We ran HSE06 on orthorhombic Hf3Mn2In [Cmmm] (remark: doubtful: a missing or small moment may come from starting with too little spin, or none) and found that its lowest optical phonon at the zone centre (negative if imaginary) is 68.48 cm⁻¹. When hexagonal BaAu2 [P6/mmm] is calculated with LDA, the volume is 26.6 Å³ per atom. In experiments on it, the volume is 27.44 Å³/atom (diffraction). When tetragonal Rb2HgO2 [I4/mmm] is calculated with PET-OMat-S+D3(BJ) (machine-learned potential), the mean lattice thermal conductivity at 300 K is 1.565 W/(m K), the lattice thermal conductivity across the c axis at 300 K is 1.214 W/(m K), the lattice thermal conductivity along the c axis at 300 K is 2.267 W/(m K) and the mean lattice thermal conductivity at 300 K with a single isotope of each element is 1.569 W/(m K). We ran HSE06 on Au2ZnSiS4 [Pmn21] (-3.6% biaxial strain in the (001) plane) and found that its lattice constant a is 7.180 Å, its lattice constant b is 7.043 Å, its lattice constant c is 6.547 Å, its density is 6.176 g/cm³, its mean distance to the nearest neighbour is 2.215 Å and its shortest distance from S to its first shell of neighbours is 2.126 Å.